Formula & Symmetry & Theory & Volume [Å³ per atom] & expt. \\
\hline
Tb$_2$Ba$_3$P$_4$S$_{16}$ & Pbcn, #60 & SCAN & 25 & volume = 24.74 Å³/atom (293 K, diffraction) \\